crystal; space group; experiment; theory; remark; volume per atom [A^3/atom]
MnFe3P4O16; Pm; -; PBE+U; -; 12.0
RuNiSi4; No. 166; -; PBEsol; -; 13.9
SnGeTe2; No. 8; -; PET-MAD-S 1.6 (machine-learned potential); -; 30.5
NiBr2; P42/mnm; NiBr2 (R-3m): volume = 24.21 Å³/atom (diffraction); LDA; doubtful: a missing or small moment may come from starting with too little spin, or none; 20.4